Within PET-OMAD-S (machine-learned potential), scandium orthoaluminate (ScAlO3) in R3c (at 5 GPa) is found to have a V/N of 9 Å3/atom. Experimentally, ScAlO3 (Pnma) at ambient pressure has a volume of 9.30 Å³/atom (diffraction).
Within PBEsol, FeCo3PtNi3 in Pmm2 is found to have a V/N of 11 Å3/atom.
Within PBE+D3(BJ), WMo3S4Se4 in Pm (-2% biaxial strain in the (001) plane) is found to have a V/N of 18 Å3/atom.
MgZn3O4 in I-42m (+2.4% biaxial strain in the (001) plane) was studied in PET-OMAD-S (machine-learned potential), where its V/N equals 12 Å3/atom.
Within PET-MAD-S 1.6 (machine-learned potential), CuBiS2 in P3m1 (at 6 GPa) is found to have a V/N of 21 Å3/atom. Measurements on CuBiS2 (Pnma) at ambient pressure find a volume of 21.81 Å³/atom (diffraction).
Within PBE, LiNiOS in R3m is found to have a V/N of 12 Å3/atom.
Within PBEsol, PbHf3Se8 in Cmmm (-0.75% uniaxial strain along [010]) is found to have a V/N of 27 Å3/atom.
Within PET-MAD-S 1.6 (machine-learned potential), HfTiNb2N4 in P2/m (+0.75% biaxial strain in the (001) plane) is found to have a V/N of 11 Å3/atom.
NiPt in R-3m was studied in PBEsol, where its V/N equals 13 Å3/atom.
Within GFN1-xTB (tight binding), SnSi3Ge4 in P3m1 (+2.4% biaxial strain in the (0001) plane) is found to have a V/N of 25 Å3/atom.
Within PBE+D3(BJ), In2GaTe2S2 in Pm (+2% uniaxial strain along [100]) is found to have a V/N of 29 Å3/atom.
Within GFN1-xTB (tight binding), AlB3N4 in Imm2 (remark: doubtful: it relaxed to a cell whose proportions differ from the given one's by over 8%) is found to have a V/N of 12 Å3/atom.
hexagonal Li3P in P63/mmc (+1% biaxial strain in the (0001) plane) was studied in PBEsol, where its V/N equals 15 Å3/atom. In experiments on unstrained Li3P (P63/mmc), the volume is 14.63 Å³/atom (167 K, diffraction).
WMo2N3 in P-3m1 (-1% uniaxial strain along [0001]) was studied in r2SCAN, where its V/N equals 10 Å3/atom.
BaSrHf2S6 in P-6m2 was studied in PET-OMAD-S (machine-learned potential), where its V/N equals 24 Å3/atom.
PtAu in P-6m2 (+1% uniaxial strain along [0001]) was studied in MS2, where its V/N equals 16 Å3/atom.
Within GFN1-xTB (tight binding), carborundum (SiC) in P-6m2 is found to have a V/N of 10 Å3/atom. In experiments on SiC (R3m), the volume is 10.33 Å³/atom (diffraction).
Within PET-OMat-S (machine-learned potential), In2GaAlSb4 in R3m (+3% biaxial strain in the (0001) plane) is found to have a V/N of 35 Å3/atom.
MgZnSe2 in P63mc was studied in r2SCAN, where its V/N equals 24 Å3/atom.
Co2HfSi2 in I4/mmm was studied in MACE-MPA-0 (machine-learned potential), where its V/N equals 13 Å3/atom.
Within MACE-MPA-0 (machine-learned potential), Ag12Sn3Sb in Pmm2 (-4.5% uniaxial strain along [100]) is found to have a V/N of 19 Å3/atom.
Within PBEsol, beta-Cu2P2O7 in C2/m (at 3 GPa) is found to have a V/N of 11 Å3/atom. In experiments on Cu2P2O7 (C2/m) at ambient pressure, the volume is 10.91 Å³/atom (diffraction).
nickel (Ni) in I4/mmm was studied in LDA, where its V/N equals 10 Å3/atom. In experiments on Ni (Fm-3m), the volume is 10.94 Å³/atom (diffraction).
Pd6AlBBi in P-6 was studied in SevenNet-l3i5 (machine-learned potential), where its V/N equals 15 Å3/atom.